DFT results

## Cd3MgTe2Se2 in No. 6
DFT (PBEsol) results
V/N: 30.9 A^3/atom

## fluorite-type NiSi2
DFT (LDA) results
V/N: 12.8 A^3/atom
experimental value: volume = 13.17 Å³/atom (diffraction)